{"formula": "FeCrVO6", "sg": "P42nm", "xc": "r2SCAN meta-GGA", "maximum spin magnetic moment on a single atom [Bohr magnetons]": 4.030}
{"formula": "MnVO4", "sg": "Cmmm", "xc": "DFT-LDA", "density of states within about 0.2 eV of the Fermi energy [states/eV per atom]": 0.538, "near-EF spin polarization [%]": -31.96, "maximum spin magnetic moment on a single atom [Bohr magnetons]": 2.415}
{"formula": "Ge4SSeTe2", "sg": "Cm, monoclinic", "xc": "r2SCANh", "theoretical Eg [eV]": 0.96}
{"formula": "Ag3Cu3Sn2", "sg": "Pmm2", "case": "+1.5% biaxial strain in the (100) plane, other dimensions held", "xc": "DFT-LDA", "density of states within about 0.2 eV of the Fermi energy [states/eV per atom]": 0.272, "mean biaxial stress (tension positive) [GPa]": 3.387}
{"formula": "TiHf2VO8", "sg": "Pmmm", "case": "on the lattice of TiHf2NbO8", "xc": "DFT-LDA", "mean NN distance [Å]": 1.985, "average nearest-neighbor distance at the 6-coordinate V site [Å]": 1.966}
{"formula": "Fe2PdPt3Ni2", "sg": "Pmmm, orthorhombic", "xc": "LAK", "remark": "doubtful: it includes the strain energy of another functional's geometry", "E_f [eV/atom]": -0.25}
{"formula": "Ga2InB3Sb6", "sg": "P3m1, trigonal", "xc": "rev-vdW-DF2", "density [g/cc]": 6.420, "mean NN distance [Å]": 2.433, "lattice parameter along the a axis [Å]": 3.753, "lattice parameter c [Å]": 21.57, "d_avg (Sb site to first-shell neighbours) [Å]": 2.727}
{"formula": "PbSnF2I2", "sg": "P4mm, tetragonal", "xc": "DFT (PBE)", "theoretical Eg [eV]": 1.77}
{"formula": "alpha-MnTe", "sg": "P63/mmc", "case": "-2% biaxial strain in the (0001) plane", "measured": "unstrained MnTe (P63/mmc): volume 25.70 Å³/atom (300 K, diffraction)", "xc": "SevenNet-l3i5 (machine-learned potential)", "remark": "doubtful: it relaxed to a cell whose proportions differ from the given one's by over 8%", "volume [Å³/atom]": 22.5}
{"formula": "Sn2SSe", "sg": "R-3m", "xc": "DFT (PBE)", "density [g/cc]": 5.482, "mean NN distance [Å]": 2.957, "lattice parameter along the a axis [Å]": 4.211, "lattice parameter c [Å]": 20.61, "average nearest-neighbor distance at the 6-coordinate Sn site [Å]": 2.978}
{"formula": "Na2LiTe3", "sg": "Cmcm", "xc": "DFT (PBE)", "density of states within about 0.4 eV of the Fermi energy [states/eV per atom]": 0.350}
{"formula": "ordered W0.5Mo0.5N", "sg": "P3m1, trigonal", "case": "[0001] axis strained uniaxially by +0.75%", "xc": "r2SCAN meta-GGA", "density of states within about 0.2 eV of the Fermi energy [states/eV per atom]": 0.631, "strain energy Es [meV/atom]": 0.911, "uniaxial stress σ (positive in tension) [GPa]": 3.466}